Calculated properties

HISS+SOC predicts that niobium sesquioxide(110) surface (C2/c, #15) (8.8 Å thin film) has a density of states within about 0.2 eV of the Fermi energy of 0.206 states/eV per atom. DFT-PBEsol predicts that a (100) film of YPd2Ga (about 7 Å thick, with In for the outermost Ga) has a density of states within about 0.2 eV of the Fermi energy of 0.612 states/eV per atom. r2SCAN+rVV10 gives CrNi5Zn4 (P4/mmm, #123) a density of states within about 0.2 eV of the Fermi energy of 0.536 states/eV per atom. DFT-r2SCAN predicts that SnGeSi (Imma, #74) has a density of states within about 0.2 eV of the Fermi energy of 0.027 states/eV per atom. DFT (LDA) predicts that CrCo (Pmma, #51) has a density of states within about 0.2 eV of the Fermi energy of 1.063 states/eV per atom and a mean magnitude of the group velocity on the Fermi surface of 3.059 10⁵ m/s. DFT-r2SCAN gives MgRh2Si(110) surface (Fm-3m, #225) (4.2 Å thin film) (remark: doubtful) a density of states within about 0.2 eV of the Fermi energy of 0.454 states/eV per atom. DFT-r2SCAN predicts that the (0001) surface of RhCo3 (P63/mmc) (6.1 Å film) has a density of states within about 0.2 eV of the Fermi energy of 0.854 states/eV per atom and a maximum local spin moment of 2.123 Bohr magnetons. DFT-HSE06 predicts that Y4Ga2N (I4/mmm, #139) has a density of states within about 0.2 eV of the Fermi energy of 0.393 states/eV per atom. DFT-HSE06 predicts that a freestanding sheet of CaGe2P2 (R-3m, #166) (2 monolayers) has a density of states within about 0.2 eV of the Fermi energy of 0.056 states/eV per atom. r2SCAN+SOC predicts that the (110) surface of MgCu2In (Fm-3m) (4.4 Å film) (remark: doubtful) has a density of states within about 0.2 eV of the Fermi energy of 0.283 states/eV per atom. SG4 gives Sc3RhGaAl2Sn2(010) surface (Amm2, #38) (12.0 Å thin film) a density of states within about 0.2 eV of the Fermi energy of 0.502 states/eV per atom. DFT-PBEsol gives CaFeNiAs2(100) surface (I-4m2, #119) (4.0 Å thin film) (remark: not the ground state; doubtful: this method may have relaxed the cell to another structure than the given one) a density of states within about 0.2 eV of the Fermi energy of 0.406 states/eV per atom, a spin polarization ratio near the Fermi energy of 17.16 % and a maximum local spin moment of 1.899 Bohr magnetons. DFT-PBEsol predicts that Ba6Mg2In(100) surface (Fmmm, #69) (9.1 Å thin film) has a density of states within about 0.2 eV of the Fermi energy of 1.080 states/eV per atom. TASK gives ErCuAl (P-62m, #189) a density of states within about 0.2 eV of the Fermi energy of 1.173 states/eV per atom, a spin polarization ratio near the Fermi energy of -61.03 % and a maximum local spin moment of 2.829 Bohr magnetons. When it is measured, the ordered moment is 6.7 μB (for Er, neutron diffraction). DFT-PBEsol predicts that Co2Ni3Cu2 (I4mm, #107) has a density of states within about 0.2 eV of the Fermi energy of 0.860 states/eV per atom, a spin polarization ratio near the Fermi energy of -61.44 % and a maximum local spin moment of 1.706 Bohr magnetons. DFT-r2SCAN predicts that TiFe2Ga(110) surface (Fm-3m, #225) (8.1 Å thin film) has a density of states within about 0.2 eV of the Fermi energy of 0.750 states/eV per atom, a spin polarization ratio near the Fermi energy of -39.44 % and a maximum local spin moment of 2.534 Bohr magnetons. DFT-r2SCAN predicts that MgLaPt4Al2(11-20) surface (R-3m, #166) (10.7 Å thin film) has a density of states within about 0.2 eV of the Fermi energy of 0.393 states/eV per atom. DFT-r2SCAN predicts that La6Te3SeS2(010) surface (C2/m, #12) (12.9 Å thin film) has a density of states within about 0.2 eV of the Fermi energy of 0.569 states/eV per atom. SOGGA predicts that YScNi2Zn(100) surface (Imm2, #44) (10.3 Å thin film) has a density of states within about 0.2 eV of the Fermi energy of 0.701 states/eV per atom. DFT-PBEsol gives NaRuPb2O6(001) surface (P21/c, #14) (16.1 Å thin film) a density of states within about 0.2 eV of the Fermi energy of 0.298 states/eV per atom, a spin polarization ratio near the Fermi energy of 46.23 % and a maximum local spin moment of 0.737 Bohr magnetons. DFT-PBEsol gives Ta2Fe3Co(10-10) surface (P63/mmc, #194) (12.2 Å thin film) a density of states within about 0.2 eV of the Fermi energy of 1.280 states/eV per atom, a spin polarization ratio near the Fermi energy of -2.80 % and a maximum local spin moment of 1.970 Bohr magnetons. DFT (LDA) predicts that ZrTiZnGa(100) surface (I-4m2, #119) (4.1 Å thin film) has a density of states within about 0.2 eV of the Fermi energy of 1.910 states/eV per atom. DFT-r2SCAN gives Sr2MgIn2(100) surface (P4/mbm, #127) (11.9 Å thin film) a density of states within about 0.2 eV of the Fermi energy of 0.628 states/eV per atom. DFT-r2SCAN predicts that SrIrSi(001) surface (P213, #198) (6.4 Å thin film) has a density of states within about 0.2 eV of the Fermi energy of 0.399 states/eV per atom.